1. InP [R-3m]: SevenNet-l3i5 (machine-learned potential) modulus of rigidity (Hill average) 18.05 GPa, Hill Young's modulus EH 47.33 GPa, c11 75.78 GPa, c12 35.11 GPa, c13 19.99 GPa, c33 75.69 GPa [measured: InP (F-43m): shear modulus = 33 GPa, Young's modulus = 89 GPa]
2. chalcopyrite cadmium tin diarsenide: PBE+D3(BJ) modulus of rigidity (Hill average) 22.54 GPa, Hill Young's modulus EH 59.13 GPa, c11 71.94 GPa, c12 43.08 GPa, c13 42.63 GPa, c33 69.93 GPa [measured: Young's modulus = 75 GPa]
3. anatase-type zirconium(IV) oxide: rigid-ion Morse (force field) modulus of rigidity (Hill average) 69.06 GPa, Hill Young's modulus EH 185.9 GPa, c11 532.7 GPa, c12 77.28 GPa, c13 120.1 GPa, c33 228.0 GPa [measured: ZrO2 (monoclinic, P21/c): shear modulus = 96.3 GPa (polycrystal, 298 K); ZrO2 (phase not stated): Young's modulus = 200 GPa (structural ceramic)]
4. Au3 Cs1 Se2 [No. 164]: MACE-MPA-0 (machine-learned potential) modulus of rigidity (Hill average) 3.05 GPa, Hill Young's modulus EH 8.02 GPa, c11 15.44 GPa, c12 8.30 GPa, c13 5.76 GPa, c33 5.86 GPa
5. Al1 Ga4 P5 [No. 8]: GFN1-xTB (tight binding) modulus of rigidity (Hill average) 39.06 GPa, Hill Young's modulus EH 98.59 GPa, Poisson's ratio (Voigt–Reuss–Hill average) 0.262, Vickers hardness HV from an empirical formula 5.898 GPa, longitudinal sound velocity vl (polycrystalline) 5.936 km s⁻¹, aggregate shear-wave velocity VS 3.371 km s⁻¹
6. Pb2CGe [Cm]: PET-OMat-S (machine-learned potential) modulus of rigidity (Hill average) 10.64 GPa, Hill Young's modulus EH 29.29 GPa
7. Mg2 Se5 Zn3 [No. 160]: MACE-MPA-0 (machine-learned potential) modulus of rigidity (Hill average) 21.38 GPa, Hill Young's modulus EH 56.37 GPa, c11 83.03 GPa, c12 41.06 GPa, c13 30.43 GPa, c33 95.74 GPa
8. F3 Hg1 Ni1 [No. 221]: MACE-MPA-0 (machine-learned potential) modulus of rigidity (Hill average) 37.40 GPa, Hill Young's modulus EH 100.4 GPa, c11 159.9 GPa, c12 79.61 GPa, c44 35.69 GPa, Poisson's ratio (Voigt–Reuss–Hill average) 0.343
9. h-scandium(III) nitride: DFT (LDA) modulus of rigidity (Hill average) 73.38 GPa, Hill Young's modulus EH 194.2 GPa, Poisson's ratio (Voigt–Reuss–Hill average) 0.323
10. trigonal tellurium: DFT (LDA) modulus of rigidity (Hill average) 24.57 GPa, Hill Young's modulus EH 61.06 GPa, c11 59.00 GPa, c12 15.41 GPa, c13 35.32 GPa, c33 86.53 GPa [measured: shear modulus = 16 GPa (trigonal), Young's modulus = 41 GPa, C11 = 32.6 GPa (at room temperature, on a single crystal), C12 = 8.45 GPa (single crystal), C13 = 25 GPa (trigonal, adiabatic), C33 = 71.7 GPa (single crystal)]
11. Ag1 Ni5 Sn2 [No. 38]: PET-OMat-S (machine-learned potential) modulus of rigidity (Hill average) 52.55 GPa, Hill Young's modulus EH 140.9 GPa
12. Hg1 S2 Zn1 [No. 156]: DFT (PBEsol) modulus of rigidity (Hill average) 22.40 GPa, Hill Young's modulus EH 60.42 GPa, c11 91.91 GPa, c12 51.05 GPa, c13 48.18 GPa
13. I6 In4 Pb1 [No. 55]: MACE-MPA-0 (machine-learned potential) modulus of rigidity (Hill average) 4.31 GPa, Hill Young's modulus EH 11.59 GPa, Poisson's ratio (Voigt–Reuss–Hill average) 0.343, longitudinal sound velocity vl (polycrystalline) 1.867 km s⁻¹, aggregate shear-wave velocity VS 0.912 km s⁻¹, θD from the mean sound velocity 88.06 K
14. Hg2 S1 Se1 [No. 156]: Stillinger-Weber (force field) modulus of rigidity (Hill average) 21.28 GPa, Hill Young's modulus EH 57.04 GPa, c11 89.76 GPa, c12 46.86 GPa, c13 42.14 GPa, c33 93.52 GPa
15. CsCl-type AuTi: PET-OMat-S (machine-learned potential) modulus of rigidity (Hill average) 22.90 GPa, Hill Young's modulus EH 64.91 GPa, c11 136.7 GPa, c12 127.9 GPa, c44 56.93 GPa, Poisson's ratio (Voigt–Reuss–Hill average) 0.417
16. titanium(IV) oxide [No. 180]: DFT (PBE) modulus of rigidity (Hill average) 14.22 GPa, Hill Young's modulus EH 40.19 GPa, c11 98.69 GPa, c12 59.18 GPa, c13 68.49 GPa [measured: TiO2 (rutile, P42/mnm): shear modulus = 112.4 GPa (298 K, isotropic average); TiO2 (tetragonal): Young's modulus = 287 GPa (polycrystal, 293 K)]
17. Co4 Hf1 Si4 Zr1 [No. 12]: PET-OMat-S (machine-learned potential) modulus of rigidity (Hill average) 99.03 GPa, Hill Young's modulus EH 251.0 GPa
18. ZrNiSn [F-43m], on the lattice of ZrPtSn: MACE-MPA-0+D3(BJ) (machine-learned potential) modulus of rigidity (Hill average) 55.02 GPa, Hill Young's modulus EH 131.0 GPa, c11 134.4 GPa, c12 38.55 GPa, c44 60.34 GPa, Poisson's ratio (Voigt–Reuss–Hill average) 0.190 [measured: unstrained ZrNiSn (half-Heusler, F-43m): shear modulus = 85 GPa (isotropic polycrystal, printed as c44, RUS), Young's modulus = 187.7 GPa (polycrystal, hot-pressed, RUS), Poisson's ratio = 0.249 (polycrystal, RUS)]
19. O3 S1 Zr2 [No. 25]: SevenNet-0+D3(BJ) (machine-learned potential) (remark: doubtful: it relaxed to a cell whose proportions differ from the given one's by over 8%) modulus of rigidity (Hill average) 30.87 GPa, Hill Young's modulus EH 80.50 GPa
20. Ag1 Ge1 Y1 [No. 189]: PET-MAD-S 1.6 (machine-learned potential) modulus of rigidity (Hill average) 49.20 GPa, Hill Young's modulus EH 123.4 GPa, c11 139.6 GPa, c12 44.09 GPa, c13 60.84 GPa, c33 145.0 GPa
21. HfSn3S8 [C2/m]: MACE-MPA-0+D3(BJ) (machine-learned potential) modulus of rigidity (Hill average) 25.61 GPa, Hill Young's modulus EH 64.51 GPa, Poisson's ratio (Voigt–Reuss–Hill average) 0.259
22. MgZnSe2 [R-3m]: vdW-DF-cx modulus of rigidity (Hill average) 36.49 GPa, Hill Young's modulus EH 93.55 GPa, c11 126.1 GPa, c12 48.96 GPa, c13 40.38 GPa
23. Mn4GaAlC2 [P-6m2]: SevenNet-0 (machine-learned potential) modulus of rigidity (Hill average) 45.84 GPa, Hill Young's modulus EH 126.1 GPa, c11 272.8 GPa, c12 196.5 GPa, c13 125.5 GPa, c33 174.1 GPa
24. O6 Pb2 Sn1 Ti1 [No. 225]: MACE-MPA-0+D3(BJ) (machine-learned potential) modulus of rigidity (Hill average) 33.93 GPa, Hill Young's modulus EH 95.42 GPa, c11 284.2 GPa, c12 112.1 GPa, c44 16.06 GPa, Poisson's ratio (Voigt–Reuss–Hill average) 0.406
25. Mo3 N4 Ti1 [No. 10]: SevenNet-l3i5 (machine-learned potential) modulus of rigidity (Hill average) 118.6 GPa, Hill Young's modulus EH 315.4 GPa, Poisson's ratio (Voigt–Reuss–Hill average) 0.330, longitudinal sound velocity vl (polycrystalline) 7.609 km s⁻¹, aggregate shear-wave velocity VS 3.836 km s⁻¹, θD from the mean sound velocity 592.7 K
26. Cu5 S2 Se2 Te1 [No. 160]: PET-OMat-S (machine-learned potential) modulus of rigidity (Hill average) 9.58 GPa, Hill Young's modulus EH 27.53 GPa, c11 81.55 GPa, c12 67.63 GPa, c13 61.70 GPa, c33 102.5 GPa
27. sodium metabismuthate [No. 161]: DFT (LDA) modulus of rigidity (Hill average) 53.71 GPa, Hill Young's modulus EH 137.2 GPa, c11 181.9 GPa, c12 68.84 GPa, c13 71.96 GPa
28. Hf1 Si4 Ta1 [No. 22]: PET-OMAD-S (machine-learned potential) modulus of rigidity (Hill average) 110.9 GPa, Hill Young's modulus EH 268.9 GPa
29. Ba1 Na1 O6 Ta1 Zr1 [No. 216]: SevenNet-l3i5 (machine-learned potential) modulus of rigidity (Hill average) 81.58 GPa, Hill Young's modulus EH 210.2 GPa, c11 333.0 GPa, c12 82.14 GPa, c44 60.74 GPa, Poisson's ratio (Voigt–Reuss–Hill average) 0.289
30. perite (PbBiO2Cl): DFT (LDA) modulus of rigidity (Hill average) 25.72 GPa, Hill Young's modulus EH 67.82 GPa
31. Mo2 Nb1 W1 [No. 6]: PET-OMAD-S (machine-learned potential) modulus of rigidity (Hill average) 87.49 GPa, Hill Young's modulus EH 234.2 GPa
32. aluminium arsenide: MACE-MPA-0 (machine-learned potential) modulus of rigidity (Hill average) 35.30 GPa, Hill Young's modulus EH 93.10 GPa, total-energy difference E − E_Pa-3 -147.2 meV atom⁻¹, Poisson's ratio (Voigt–Reuss–Hill average) 0.319, Vickers hardness HV from an empirical formula 5.330 GPa, longitudinal sound velocity vl (polycrystalline) 6.054 km s⁻¹ [measured: shear modulus = 44 GPa, Young's modulus = 116 GPa, Poisson's ratio = 0.26 (zincblende), microindentation hardness = 5 GPa (sphalerite, 50 g load), longitudinal speed of sound = 5.7 km/s (approximate, derived from GaAs/AlAs superlattice line frequencies with elastic model, along growth axis, Raman folded acoustic phonons)]